DFT results

ordered W<sub>0.5</sub>Mo<sub>0.5</sub>S<sub>2</sub> (P-6m2), temperature: 300
functional: r²SCAN+rVV10
lattice thermal conductivity along [001] at 300 K obtained by solving the BTE with r2SCAN force constants: 1.79 W/m·K
gain in phonon thermal conductivity at 300 K on removing isotope scattering (r2SCAN with a dispersion correction): 27.7 %

beta-GaTe, temperature: 300, grain: 50
functional: r²SCAN+rVV10
lattice thermal conductivity along [001] at 300 K obtained by solving the BTE with r2SCAN force constants: 1.77 W/m·K
fraction of lattice thermal conductivity κ<sub>L</sub> retained in 50 nm grains at 300 K in r2SCAN with van der Waals interactions: 34 %
observed: GaTe (C2/m): thermal conductivity 8 W/(m K) (single crystal, 300 K, laser flash)

pyrochlore Y<sub>2</sub>Ge<sub>2</sub>O<sub>7</sub>, temperature: 300
functional: DFT (r2SCAN)
lattice thermal conductivity along [001] at 300 K obtained by solving the BTE with r2SCAN force constants: 7.79 W/m·K

ZrBa<sub>4</sub>As<sub>4</sub> (P2<sub>1</sub>/c), temperature: 300
functional: DFT (r2SCAN)
lattice thermal conductivity along [001] at 300 K obtained by solving the BTE with r2SCAN force constants: 0.55 W/m·K

InSiAsO<sub>6</sub> (P312), temperature: 300
functional: DFT (r2SCAN)
lattice thermal conductivity along [001] at 300 K obtained by solving the BTE with r2SCAN force constants: 17.69 W/m·K

AlGe2Si2As (P3m1), temperature: 300
functional: r²SCAN+rVV10
lattice thermal conductivity along [001] at 300 K obtained by solving the BTE with r2SCAN force constants: 82.77 W/m·K
gain in phonon thermal conductivity at 300 K on removing isotope scattering (r2SCAN with a dispersion correction): 22.5 %

In<sub>2</sub>GeTe (I-42d), temperature: 300
functional: r²SCAN+rVV10
lattice thermal conductivity along [001] at 300 K obtained by solving the BTE with r2SCAN force constants: 4.84 W/m·K

Be<sub>3</sub>MgTe<sub>4</sub> (I-42m), temperature: 300
functional: DFT (r2SCAN)
lattice thermal conductivity along [001] at 300 K obtained by solving the BTE with r2SCAN force constants: 17.97 W/m·K

Y<sub>2</sub>Lu<sub>2</sub>C<sub>3</sub> (I2<sub>1</sub>3), temperature: 300
functional: DFT (r2SCAN)
lattice thermal conductivity along [001] at 300 K obtained by solving the BTE with r2SCAN force constants: 3.24 W/m·K

Cd<sub>2</sub>MgAs<sub>2</sub> (I4<sub>1</sub>/acd), temperature: 300
functional: DFT (r2SCAN)
lattice thermal conductivity along [001] at 300 K obtained by solving the BTE with r2SCAN force constants: 0.65 W/m·K

ZnO<sub>2</sub> (Pa-3), temperature: 300
functional: DFT (r2SCAN)
lattice thermal conductivity along [001] at 300 K obtained by solving the BTE with r2SCAN force constants: 12.83 W/m·K

Cs2TlAs7 (P212121), temperature: 300
functional: r²SCAN+rVV10
lattice thermal conductivity along [001] at 300 K obtained by solving the BTE with r2SCAN force constants: 0.17 W/m·K

ordered In<sub>0.2</sub>Al<sub>0.8</sub>As (I-4), temperature: 300
functional: r²SCAN+rVV10
lattice thermal conductivity along [001] at 300 K obtained by solving the BTE with r2SCAN force constants: 25.07 W/m·K

Ga<sub>2</sub>Te<sub>5</sub> (I4/m), temperature: 300
functional: r²SCAN+rVV10
lattice thermal conductivity along [001] at 300 K obtained by solving the BTE with r2SCAN force constants: 4.23 W/m·K

Be2SiO4 (R-3), temperature: 300
functional: DFT (r2SCAN)
lattice thermal conductivity along [001] at 300 K obtained by solving the BTE with r2SCAN force constants: 81.01 W/m·K

luzonite-type In<sub>0.25</sub>Ga<sub>0.75</sub>N, temperature: 300
functional: DFT (r2SCAN)
lattice thermal conductivity along [001] at 300 K obtained by solving the BTE with r2SCAN force constants: 93.72 W/m·K
observed: In0.25Ga0.75N (alloy, P63mc): thermal conductivity 2.8 W/(m K) (film, 608 nm, 295 K, time-domain thermoreflectance)

In4Ga3N7 (P31), temperature: 300, grain: 20
functional: DFT (r2SCAN)
lattice thermal conductivity along [001] at 300 K obtained by solving the BTE with r2SCAN force constants: 37.83 W/m·K

ordered Hf<sub>0.5</sub>Zr<sub>0.5</sub>O<sub>2</sub> (Pmma), temperature: 300
functional: DFT (r2SCAN)
lattice thermal conductivity along [001] at 300 K obtained by solving the BTE with r2SCAN force constants: 6.28 W/m·K

Ba<sub>2</sub>SbI (R-3m), temperature: 300
functional: r²SCAN+rVV10
lattice thermal conductivity along [001] at 300 K obtained by solving the BTE with r2SCAN force constants: 1.24 W/m·K

tetragonal Li$_{2}$LuYFe$_{2}$H$_{12}$ (P$\bar{4}$m2), temperature: 300
functional: DFT (r2SCAN)
lattice thermal conductivity along [001] at 300 K obtained by solving the BTE with r2SCAN force constants: 3.74 W/m·K

RhBO<sub>3</sub> (R-3c), temperature: 300
functional: DFT (r2SCAN)
lattice thermal conductivity along [001] at 300 K obtained by solving the BTE with r2SCAN force constants: 58.20 W/m·K

Li2CuSb (F-43m), temperature: 300
functional: DFT (r2SCAN)
lattice thermal conductivity along [001] at 300 K obtained by solving the BTE with r2SCAN force constants: 3.90 W/m·K

ScRhB<sub>2</sub>O<sub>6</sub> (R-3), temperature: 300
functional: DFT (r2SCAN)
lattice thermal conductivity along [001] at 300 K obtained by solving the BTE with r2SCAN force constants: 20.03 W/m·K
r2SCAN lattice thermal conductivity to linear CTE ratio κ<sub>L</sub>/α at 300 K: 5.84 MW/m

Y5NbMo2O16 (P2/c), temperature: 300
functional: DFT (r2SCAN)
lattice thermal conductivity along [001] at 300 K obtained by solving the BTE with r2SCAN force constants: 2.64 W/m·K

As<sub>2</sub>Te<sub>2</sub>Se (P2<sub>1</sub>/c), temperature: 300
functional: r²SCAN+rVV10
lattice thermal conductivity along [001] at 300 K obtained by solving the BTE with r2SCAN force constants: 1.73 W/m·K

B3 AlP, temperature: 300
functional: r²SCAN+rVV10
lattice thermal conductivity along [001] at 300 K obtained by solving the BTE with r2SCAN force constants: 105.71 W/m·K
observed: thermal conductivity 0.9 W/(cm K) (300 K)

pyrochlore Hf<sub>2</sub>La<sub>2</sub>O<sub>7</sub>, temperature: 300
functional: DFT (r2SCAN)
lattice thermal conductivity along [001] at 300 K obtained by solving the BTE with r2SCAN force constants: 3.01 W/m·K

TaCu<sub>3</sub>Te<sub>4</sub> (P-43m), temperature: 300
functional: DFT (r2SCAN)
lattice thermal conductivity along [001] at 300 K obtained by solving the BTE with r2SCAN force constants: 4.42 W/m·K

ZnAs (P2<sub>1</sub>/c), temperature: 300
functional: DFT (r2SCAN)
lattice thermal conductivity along [001] at 300 K obtained by solving the BTE with r2SCAN force constants: 3.49 W/m·K
observed: ZnAs (Pbca): thermal conductivity 2 W/(m K) (295 K, total conductivity measured at 2-400 K)

ordered Rb<sub>0.5</sub>K<sub>0.5</sub>Sn<sub>0.5</sub>Si<sub>1.5</sub>As<sub>3</sub> (C2/c), temperature: 300
functional: DFT (r2SCAN)
lattice thermal conductivity along [001] at 300 K obtained by solving the BTE with r2SCAN force constants: 0.26 W/m·K

PbSnGeTe3 (Cm), temperature: 300
functional: DFT (r2SCAN)
lattice thermal conductivity along [001] at 300 K obtained by solving the BTE with r2SCAN force constants: 0.87 W/m·K

Be<sub>3</sub>GeAs<sub>2</sub>Te<sub>2</sub> (P-4m2), temperature: 300
functional: DFT (r2SCAN)
lattice thermal conductivity along [001] at 300 K obtained by solving the BTE with r2SCAN force constants: 22.78 W/m·K
lattice thermal conductivity enhancement on isotopic purification at 300 K (r2SCAN): 28.1 %